formula; space group; functional; result; lab value
β-FeSO4; -; PBE0; local spin moment on Fe 3.44 Bohr magnetons; FeSO4 (orthorhombic, Cmcm): ordered moment = 4.1 μB (for Fe, 4.2 K)
orthorhombic PbFeO(BO3); Pnma; PBE0; local spin moment on Fe 3.99 Bohr magnetons; -
β-NaFeO2; -; rev-vdW-DF2; local spin moment on Fe 3.20 Bohr magnetons; ordered moment = 4.2 μB (β, for Fe, 290 K)
orthorhombic LaFeO3; -; r2SCAN+U; local spin moment on Fe 3.93 Bohr magnetons; ordered moment = 4.6 μB (for Fe)
CaFe4Sb12 skutterudite; -; GGA-PBEsol; local spin moment on Fe 0.53 Bohr magnetons; -
marcasite FeTe2; Pnnm; HSEsol; local spin moment on Fe 0.00 Bohr magnetons; -
orthorhombic Fe4O5; Cmcm; r2SCAN+rVV10; "local spin moment on Fe 3.62 Bohr magnetons; local spin moment on O 0.18 Bohr magnetons"; -
bcc Fe; -; HSEsol; local spin moment on Fe 3.05 Bohr magnetons; ordered moment = 2.2 μB (for Fe, by neutron scattering)